DFT results

B13N2 in #166 / DFT (PBEsol) / theoretical E_gap: 0.00 eV
CaIn2SiGe in I4mm, on the lattice of EuIn2SiGe / DFT (PBEsol) / theoretical E_gap: 0.00 eV
ZrHfN2O in #8, biaxial ε_∥ = +3%, (010) plane / HSE06@PBE / theoretical E_gap: 3.00 eV
Ga2AlAs3 in Imm2 / GW (G₀W₀@PBE) / theoretical E_gap: 1.46 eV
lithium nickel dioxide in #123 / vdW-DF / theoretical E_gap: 0.00 eV; vs measured: LiNiO2 (R-3m): band gap = 0.4 eV (powder)
ordered ZnTe0.5S0.5 in #8 / r2SCAN meta-GGA / theoretical E_gap: 1.92 eV; vs measured: ZnTe0.5S0.5 (alloy): band gap = 2.36 eV
Sn3ZrS8, 2D slab, uniaxially strained in-plane by -1.5%, normal to a shortest lattice vector / PBE0@PBE / theoretical E_gap: 2.44 eV
Al3Ga3P4As2 in #25 / HSE06@PBE / theoretical E_gap: 2.09 eV
In2Na2S3 in #12, biaxial ε_∥ = +0.8%, (010) plane / PBE0@PBE / theoretical E_gap: 2.77 eV
ordered Si0.25Ge0.75 in #115 / HSE06 hybrid DFT / theoretical E_gap: 0.77 eV
In2AlSb3 in P3m1 / GLLB-SC / theoretical E_gap: 0.63 eV
rock-salt ZnO in Fm-3m, started as rocksalt / AM05 / theoretical E_gap: 0.87 eV; vs measured: ZnO (P63mc): band gap = 3.34 eV
Au3PdSr2Ge4 in #24 / r2SCAN meta-GGA / theoretical E_gap: 0.00 eV
TiNbSnSrO6 in #216, biaxial ε_∥ = -0.75%, (001) plane / WC / theoretical E_gap: 0.00 eV
Cu5In3O4 in #6, at 8 GPa / DFT-LDA / theoretical E_gap: 0.00 eV
InBSb2 in #160 / r2SCAN meta-GGA / theoretical E_gap: 0.00 eV